Calculated properties

LiSrSbS3 [P21/c, monoclinic], Li-site Ni (Ni_Li), substituted fraction x = 1/4 / PBE0 (remark: doubtful) / calculated widest DOS gap near the Fermi level E_F: 2.333 eV
hexagonal lanthanum(III) oxide [P-3m1, trigonal] / HSE06 / calculated widest DOS gap near the Fermi level E_F: 5.320 eV / calculated E_LUMO − E_HOMO: 5.320 eV; vs lab value: band gap = 5.4 eV (single crystal, optical absorption edge)
Ba2Sr2MoRuO8 [Amm2, orthorhombic], neutral vacancy on the Ba sublattice (V_Ba) (site 1 of 2), 28-site supercell / HSE03 (remark: doubtful) / calculated widest DOS gap near the Fermi level E_F: 0.643 eV
Mg3Zn2O5 [C2/m], neutral O vacancy (next to 3 Mg and 3 Zn), 30-atom cell / HSEsol / calculated widest DOS gap near the Fermi level E_F: 3.388 eV / calculated E_LUMO − E_HOMO: 3.388 eV
sodalite-type tetracalcium trialuminate, neutral vacancy on the O sublattice (V_O) (4-fold site), 46-site supercell / HSE06@PBE / calculated widest DOS gap near the Fermi level E_F: 3.761 eV / calculated E_LUMO − E_HOMO: 1.952 eV
ScAlN2 [P-3m1] / PBE / calculated widest DOS gap near the Fermi level E_F: 0.344 eV / calculated E_LUMO − E_HOMO: 0.344 eV
GaAl5P6 [P1], neutral O interstitial, 48-atom cell / WC / calculated widest DOS gap near the Fermi level E_F: 1.505 eV / calculated E_LUMO − E_HOMO: 1.505 eV
Be2GeSiAs4 [I-4, tetragonal], As-site Te (Te_As), substituted fraction x = 1/16 / PBE / calculated widest DOS gap near the Fermi level E_F: 0.507 eV / calculated E_LUMO − E_HOMO: 0.000 eV